First-principles data

As measured, SrCO3 (Pnma) has a volume of 12.95 Å³/atom (diffraction). Within PBEsol+D3(BJ), SrCO3 (R3m) is found to have a volume of 12.0 Å³ per atom.
Within PET-OMat-S (machine-learned potential), Mg2YCo2 (I4/mmm) is found to have a shear modulus (Hill average) of 27.69 GPa, a Young's modulus (Hill average) of 73.64 GPa, an elastic constant C11 of 98.13 GPa, an elastic constant C12 of 68.00 GPa, an elastic constant C13 of 50.38 GPa and an elastic constant C33 of 114.4 GPa.
LaAgGa6 (P4/mmm) was studied in WC, where its density of states within about 0.2 eV of the Fermi level equals 0.248 states/eV per atom.
Au4Ni3 (I4/mmm) was studied in DFT (r2SCAN), where its volume equals 14.5 Å³ per atom.